We ran r²SCAN+rVV10 on monoclinic CH₃ON₅ (Cc) and found that its magnetic moment per atom is 0.0 μB/atom. We ran r²SCAN+rVV10 on AgCd2AlSe4 (I-42m) and found that its crystallographic density D_x is 5.33 g/cc, its energy relative to the most stable decomposition products is -1 meV/atom and its E_coh is 3.26 eV atom⁻¹. When triclinic FeTi₇F₂₄ (P1̄) is calculated with r²SCAN+U, the E_f is -3.6 eV atom⁻¹. When Lu2HgO4 (C2/m) is calculated with DFT-r2SCAN, the electron density-of-states effective mass is 1.28 m₀, the density of states effective mass of holes m_dh is 6.45 m₀, the smallest splitting between the lowest and next conduction bands near the conduction band minimum is 1.68 eV, the m*_e along the lightest axis is 0.71 m₀, the electron effective mass in the heaviest direction is 3.11 m₀ and the splitting between the spin-up and spin-down conduction band minima is 0.00 eV. We ran band alignment in G0W0 (on r²SCAN's bands) on the (010) orthorhombic SrEr₂O₄ surface (Pnma) (atoms: as cut, against: water) (remark: 4f levels left out) and found that its ionization energy (G0W0) is 6.15 eV, its electron affinity from one-shot GW is -0.02 eV, its G0W0 driving force for photocatalytic hydrogen evolution at pH 7 is 4.05 eV, its G0W0 driving force for oxygen evolution at pH 7 is 0.89 eV and its G0W0 limiting driving force for water splitting at pH 7 is 0.89 eV. When the (101̄0) hexagonal Cu₇Ge surface (P6̄m2) is calculated with RPBE (remark: on the Cu side of (10−10), nearest to Cu), the DFT-RPBE O₂ dissociation barrier starting from the gas-phase molecule is 0.01 eV. When the (101) tetragonal BaSe₃ surface (P4̄2₁m) is calculated with DFT-r2SCAN, the surface energy γ is 0.3 J/m². We ran r²SCAN+rVV10 on orthorhombic Cs₃In₂Bi₂ (Immm) and found that its crystallographic density D_x is 5.33 g/cc, its energy relative to the most stable decomposition products is 45 meV/atom, its E_coh is 2.26 eV atom⁻¹ and its DOS(E_F) is 0.34 per eV per atom. When rhombohedral Ba₂SrTeO₆ (R3̄) is calculated with an estimate of Ce³⁺'s light (r²SCAN+U ΔSCF and a learned potential's force constants), the estimated Stokes shift of the Ce³⁺ emission is 0.41 eV and the estimated FWHM of each of the two Ce³⁺ emission bands at 300 K is 287 meV. When Ti6AlSb (Pm-3) is calculated with DFT-PBEsol, the bulk modulus B_0 is 124 GPa. When tetragonal Zr₆C₂N (P4₂/mnm) is calculated with DFT-r2SCAN, the elongation ratio of the Wulff shape is 1.18, the flatness of the minimum-surface-energy crystal shape is 1, the area fraction of the dominant facet family in the Wulff shape is 44 %, the weighted surface energy of the Wulff shape is 2.095 J/m², the energy of formation for a particle 5 nanometres in size is -0.642 eV atom⁻¹ and the particle sphericity from the Wulff construction is 0.96. We ran DFT-r2SCAN on orthorhombic LiAuS (Fddd) and found that its E_f is -0.8 eV atom⁻¹. When cubic CsFeO₂ (Fd3̄m) is calculated with r²SCAN+U, the maximum local magnetic moment is 3.64 μB, the volume magnetization μ_0M is 0.00 T and the magnetic energy difference ΔE = E_other − E_FM (lowest-energy other order) is -399 meV per magnetic atom. In the lab, CsFeO2 (Pbca) shows an ordered moment of 3.9 μB (for Fe, neutron powder diffraction). We ran DFT-r2SCAN on Ca3In2O6 (Pbam) and found that its modulus of rigidity (G) is 54 GPa and its modulus of elasticity in tension is 139 GPa. When monoclinic Ba₃RuO₆ (P2₁/c) is calculated with DFT-r2SCAN, the modulus of rigidity (G) is 19 GPa and the modulus of elasticity in tension is 54 GPa. We ran r²SCAN, against HSE06's band edges on Zr on As's site in Ag3AsS4 (Pmn21) and found that its donor ionisation energy (E_C − E_D) is 1.33 eV, its energy of the defect's acceptor level (E_VBM = 0) is 0.23 eV and its depth ΔE of the deepest defect level from the closer of E_c and E_v is 0.23 eV. We ran DFT-r2SCAN on monoclinic Hf₅N₂ (C2/c) and found that its surface energy γ of the lowest-energy face in its most stable termination is 1.99 J/m² and its electron work function for the energetically most favorable surface orientation and termination is 4.09 eV. We ran r²SCAN+rVV10 on Na2CaSi4 (R-3m) and found that its bulk modulus B_0 is 31 GPa. When the (022̄1) rhombohedral Al₃O₃N surface (R3̄m) is calculated with r²SCAN+rVV10, the surface energy γ is 2.4 J/m². We ran r²SCAN+U on tetragonal Er₂NpO₆ (P4₂/mnm) (remark: the crystal is unstable) and found that its O₂ release energy is -0.19 eV per molecule. When the (010) orthorhombic LaMg₅Ga₂ surface (Immm) is calculated with r²SCAN+rVV10, the E_vac − E_F is 3.3 eV. We ran the study of a defect (r²SCAN+rVV10, against HSE06's band edges, with one trapped carrier's self-interaction removed) on substitutional Au on the Zn site in orthorhombic ordered Hg₀.₂₅Zn₀.₇₅Se (Pmn2₁) and found that its defect formation energy at mid-gap under the most favorable growth conditions is 1.00 eV. When tetragonal Ta₄Nb₄Ru (I4/mmm) is calculated with r²SCAN+rVV10, for its lowest face, the specific surface energy is 2.79 J/m² and the work function is 4.82 eV. We ran r²SCAN+rVV10 on monoclinic Zr₂CoSi₂ (C2/m) and found that its magnetic moment per atom is 0.0 μB/atom.